Computed values

Crystal  Space group  System  Functional  Computed direct band gap [eV]  experimental value
Zn₅MgS₄Se₂  P3m1  (0001)-plane biaxial strain: +2%, cell clamped out of plane  PBEsol+D3(BJ)  1.805  -
Au₃CsS₂  P-3m1  -  B1WC  3.402  -
TiO₂-II  Pbcn  -  hybrid DFT (HSE06)  4.259  TiO2 (anatase, I41/amd): smallest direct gap 3.98 eV (experiment quoted from earlier work)
Al₂CO  R-3m  -  DFT-LDA  0.686  -
RhAgCaH₆  F-43m  +0.75% uniaxial strain parallel to [001]  DFT (PBEsol)  3.040  -
Al₂La₂TeSe₃  Pm  fixed La₂Ga₂TeSe₃ cell  optPBE-vdW  0.731  -
Pt₃ZrS₈  P-3m1  -  r2SCAN+rVV10  1.107  -
AlBPSb  P3m1  +2% biaxial strain in the (0001) plane  hybrid DFT (HSE06)  1.508  -
SnCd₂O₄  Pbam  +0.75% uniaxial strain parallel to [001]  evGW@r2SCAN  2.007  -
SnNa₂F₆  P-31m  -  SCAN0  9.041  -
MgGa2Se4  Fd-3m  -  evGW0@r2SCAN  1.712  MgGa2Se4 (defect chalcopyrite-like, tetragonal, I-4): band gap 2.96 eV (powder, 300 K, UV-Vis-NIR diffuse reflectance)
Al₂BAs₃  P3m1  -  DFT-LDA  0.433  -